First-principles data

| Compound | Space group | Case | lab value | Theory | Remark | Calculated bandgap energy [eV] |
|---|---|---|---|---|---|---|
| SrSi2 | P4132 | (001) surface, 9.8 Å film | bulk SrSi2 (SrSi2 type, P4332): band gap = 0.04 eV (thermal gap from carrier density at 180-300 K, Hall carrier density) | r2SCAN+D3(BJ) | - | 0.00 |
| HfZrO4 | Pc | - | - | HSE06@PBE | - | 5.98 |
| PbSbO2Br(100) | I4mm | 5.9-Å-thick slab | bulk PbSbO2Br (alloy, I4/mmm): band gap = 2.67 eV (UV/Vis diffuse reflectance) | HSE06 | - | 1.88 |
| Hg2Zn2S3Se(11-20) | P3m1 | 4.1-Å-thick slab | - | GLLB-SC | - | 3.23 |
| AsP | R3m | (11-20) surface, 16.3 Å film | bulk AsP (alloy, Cmce): band gap = 0.23 eV (FTIR absorption) | revTPSS | - | 0.00 |
| B2NP(11-20) | P3m1 | 8.7-Å-thick slab | - | HSE06@PBE | - | 1.71 |
| Fe4Co | C2/m | (001) surface, 10.3 Å film | - | PBEsol | doubtful | 0.00 |
| K4PtNiH4(110) | P4/mmm | 5.7-Å-thick slab | - | HSEsol | - | 1.23 |